Computed values

| Compound | Space group | System | measured | Functional | Remark | Result |
|---|---|---|---|---|---|---|
| beryllium chloride (BeCl2) | #15 | S substitutional on Cl (SCl), 1-in-20 replacement | - | rev-vdW-DF2 | doubtful: it relaxed to a cell whose proportions differ from the given one's by over 8% | substitution energy 2.66 eV |
| Al4AsSb3 | Cm | (010) surface, 4.3 Å film | - | DFT-LDA | doubtful: it includes the strain energy of another functional's geometry | surface energy 0.62 J/m² |
| tungsten molybdenum sulfide (WMo2S6) | #8 | atomically thin sheet, 2L | - | PBE+D3(BJ) | - | cleavage energy 0.56 J/m² |
| SnHfSiO6 | P2 | - | - | PBE0 | - | calculated band gap 6.09 eV |
| AuGa2 | Fm-3m | (111) surface, 14.3 Å film | - | DFT (PBEsol) | doubtful: it includes the strain energy of another functional's geometry | surface energy 0.76 J/m² |
| lithium manganese cobalt arsenide (Li2MnCoAs2) | #115 | (001)-oriented surface, 18.7 Å thick layer | - | DFT (PBE) | doubtful | work function 2.94 eV |
| Ge5Si | #156 | B substitutional on Si (BSi), 1-in-4 replacement | - | DFT-LDA | - | substitution energy 0.95 eV |
| TiVO4 | Pmn21 | - | - | revTPSS | - | net moment 0.17 μB per atom |
| PbSiN2 | #156 | - | - | SCAN | - | hole mass (harmonic mean over directions) 0.418 m_e |
| InGaSb2 | P3m1 | - | - | PET-OMAD-S (machine-learned potential) | - | bulk modulus 44 GPa |
| β-Ge3N4 | - | neutral N vacancy defect (VN) (site 2 of 2), calculated in a cell of 28 atoms | - | DFT-LDA | - | mean outward shift of the defect site's first shell of neighbours -0.109 Å; largest shift of a host atom 0.110 Å |
| (100)-oriented Pd2GeSi surface | #31 | 7.0 Å thick layer | - | DFT (PBEsol) | - | mean distance to the nearest neighbour 2.408 Å; distance between the film's outermost nuclei 5.261 Å; shortest distance between two atoms 2.344 Å |
| Ru5Cu2Al7 intermetallic | #123 | - | - | WC | - | density of states within about 0.4 eV of the Fermi level 0.480 states/eV per atom |
| Cs2Pb2Cl3Br3 | #38 | - | CsPbBr1.5Cl1.5 (alloy, Pnma): band gap 2.6 eV (diffuse reflectance) | HSE06@PBE | - | calculated band gap 2.71 eV |
| In2AlGaSe2Te2 | #6 | atomically thin sheet, 1 ML | - | PBE+D3(BJ) | - | mean distance to the nearest neighbour 2.583 Å; height between the outermost atoms 5.279 Å; lattice constant a 4.021 Å; lattice constant b 6.981 Å |
| SnSi7 | P-4m2 | - | - | DFT-LDA | - | calculated gap between filled and empty levels 0.185 eV; calculated widest gap near the Fermi level 0.258 eV |
| potassium gadolinium oxide (KGdO2) | #166 | - | - | DFT (PBEsol) | - | largest spin moment on one atom 6.772 μB |
| palladium platinum germanide (PdPt5Ge3) | #38 | - | - | PET-OMAD-S (machine-learned potential) | - | energy of formation -0.41 eV per atom |
| cesium sodium fluoride (CsNaF2) | #166 | - | - | DFT (PBEsol) | - | lowest optical phonon at the zone centre (negative if imaginary) 88.22 cm⁻¹ |
| SnPbSe2 | P4/mmm | neutral Se vacancy (next to 2 Pb and 4 Sn), 32-atom cell, from the pure elements | - | MACE-MPA-0 (machine-learned potential) | - | defect formation energy 2.00 eV |
| HfTi2Nb3N6 | C2/m | - | - | DFT (PBEsol) | - | lattice constant a 13.40 Å; lattice constant b 3.064 Å; lattice constant c 6.178 Å; density 8.569 g/cm³; mean distance to the nearest neighbour 2.131 Å; β of the conventional cell 103.3 ° |
| Fe | Fm-3m | (001) surface, 13.6 Å film | - | DFT-LDA | doubtful | density of states within about 0.2 eV of the Fermi level 1.854 states/eV per atom |
| K2PdCl6 | Fm-3m | (111) surface, 17.2 Å film | - | DFT (PBE) | - | ionization potential 6.85 eV |
| Mn2SeTe | #8 | neutral Te vacancy defect (VTe), calculated in a cell of 32 atoms | - | DFT-LDA | - | net spin moment of the cell 0.000 μB; largest spin moment on one atom 4.301 μB |
| willemite-II Si3N4 | - | C substitutional on N (CN), 1-in-16 replacement | - | DFT (PBEsol) | doubtful | net spin moment of the cell 0.999 μB |
| CdSnHg2Te2S2 | #123 | - | - | SevenNet-l3i5 (machine-learned potential) | - | volume 26.5 Å³ per atom |
| ZnWO4 | P2/c | (001) surface, 5.0 Å film | - | DFT (PBEsol) | - | ionization potential 7.67 eV |
| VFe | Pm-3m | (110) surface, 10.2 Å film | - | DFT (PBE) | doubtful | work function 4.47 eV |
| SnGeSe4 | #12 | - | - | PBE+D3(BJ) | - | lattice constant a 13.45 Å; lattice constant b 3.734 Å; lattice constant c 6.463 Å; density 5.884 g/cm³; mean distance to the nearest neighbour 2.610 Å; β of the conventional cell 118.1 ° |
| Ti2CN | #12 | - | - | PET-OMat-S (machine-learned potential) | - | volume 9.9 Å³ per atom |
| TiNiGe | Pnma | - | a = 6.244, b = 3.747, c = 7.147 Å (powder, experimental cell quoted from ICSD 53862, on the paper's own axes), density 7.11 g/cm³ (NiTiSi type, 293 K, X-ray density, X-ray diffraction) | DFT (PBEsol) | - | lattice constant a 6.179 Å; lattice constant b 3.711 Å; lattice constant c 7.075 Å; density 7.336 g/cm³; mean distance to the nearest neighbour 2.425 Å; shortest distance between two atoms 2.343 Å |
| Fe2CoNi intermetallic | #47 | - | - | PET-OMat-S (machine-learned potential) | - | bulk modulus 148 GPa |